At the r2SCAN meta-GGA level, a neutral O vacancy in NaLuTi2O6 (Pmn21) shows a change of the net moment by a vacancy of 1.53 μB.
At the the Wannier-Mott model (on r2SCAN's masses and permittivity) level, rutile SnO2 (P42/mnm) (remark: by the Wannier-Mott model) shows a calculated binding energy of the exciton that the optical gap counts of 0.16 eV.
At the r2SCAN meta-GGA level, Sc6In2O (Fm-3m) shows a calculated band gap of 0.00 eV.
According to DFT (PBEsol), YbAu₃ (100) (Pmmn) has a surface energy of 0.95 J/m2.
According to r2SCAN meta-GGA, Co₂AlGe (Fm-3m) has a density of 7.85 g/cm³, an energy above competing phases of 56 meV/atom, a cohesive energy of 4.50 eV/atom and a states at Fermi level of 0.27 per eV per atom.
According to r2SCAN meta-GGA, ZnTaO₃ (121) (P-1) has an ionization energy of 3.69 eV.
According to r2SCAN meta-GGA, Tb₂FeSi₂ (C2/m) (remark: 4f moments left out) has a largest atomic moment of 2.43 μB, a magnetisation of 0.00 T, a size of the spin polarisation at Fermi level of 0.00 % and a lead of parallel spins over the best other order of -75 meV per magnetic atom.
In the lab, ZrO2 (Fm-3m) shows a density of 5.89 g/cm³ (cubic, single crystal, synthetic gem cubic zirconia). In the lab, ZrO2 (monoclinic, P21/c) shows a smallest direct gap of 5.3 eV (electron energy loss spectroscopy). According to HSE06 hybrid DFT, cubic ZrO₂ (Fm-3m) has a calculated least direct gap of 5.43 eV, a density of 6.28 g/cm³ and an energy above competing phases of 58 meV/atom.
At the r2SCAN meta-GGA level, La3CuN3 (P4/mmm) shows a net magnetic moment of 0.00 μB/atom.
At the HSE06 hybrid DFT level, Ba₄Ge₂Te₅Se₃ (P1) shows a calculated least direct gap of 1.46 eV and a calculated band gap with spin-orbit coupling of 1.31 eV.
According to r2SCAN meta-GGA, Sc₂PS (10-14) (R-3m) has a surface energy of 0.75 J/m2.
Measurements on CaIn2O4 (Pnma) find a band gap of 3.2 eV (powder, approximate, RuO2-loaded photocatalyst). Measurements on CaIn2O4 (orthorhombic, Pnma) find a band gap of 3.88 eV (powder, diffuse reflectance). At the HSE06 hybrid DFT level, CaIn2O4 (Fd-3m) shows a calculated least direct gap of 3.57 eV and a calculated band gap with spin-orbit coupling of 3.56 eV.
According to DD-r2SCANH with spin-orbit coupling, Ca₂AlNbO₆ (P2₁/c) has an excess of the least direct gap over the band gap by DD-r2SCANH of 0.07 eV.
According to r2SCAN meta-GGA, Sr₂PoTe (P4/nmm) has an electronic permittivity by r2SCAN of 5.70.
According to PBE0, Y₁₁RhF₃₆ (P1) has a volume of 11.7 Å³/atom.
At the r2SCAN meta-GGA level, the (041) surface of MgPdZn (Cmcm) shows a surface energy of 1.12 J/m2.
In the lab, KCdCl3 (Pnma) shows a density of 3.33 g/cm³ (E24). According to r2SCAN meta-GGA, KCdCl3 (Pnma) has a density of 3.31 g/cm³, an energy above competing phases of -16 meV/atom and a cohesive energy of 2.90 eV/atom.
Measurements on Na3PS4 (P-421c) find a band gap of 4.05 eV (powder, UV-vis diffuse reflectance). According to an optimally tuned hybrid, tetragonal Na₃PS₄ has a calculated band gap of 4.44 eV.
At the r2SCAN meta-GGA level, Mn₂Al₁₃ (P-1) shows a root-mean-square Fermi velocity of 4.15 10⁵ m/s, a plasma frequency along a of 3.15 eV, a plasma frequency along b of 3.54 eV and a plasma frequency along c of 3.06 eV.
According to r2SCAN meta-GGA, ZrOsBe₄ (F-43m) has a calculated band gap of 0.25 eV.
According to PET-OMat, by classical dynamics, MnFe₂Co₃ (P4/mmm) (element: Co, temperature: 1200, vacancies: 2) (remark: an upper limit) has a log10 of Co's tracer diffusion coefficient (or its upper limit) at 1200 K with 2% of its sites empty, in dynamics under a universal potential of -8.46 cm²/s.
At the a search for hops corrected in HSE06 (with a learned potential, which alone relaxed some or all structures) level, In₂O(PO₄) (P-1) (remark: here with no correction for the supercell's size) shows a migration barrier for interstitial Cu along the easiest path, by HSE06 of 0.765 eV.
At the r2SCAN meta-GGA level, Co₂₃Rh₂₄AuAs₂₄ (Pm) shows a formation energy of -0.23 eV/atom.
At the r2SCAN meta-GGA level, MgFeIr (211) (Imma) shows a surface energy of 1.75 J/m2.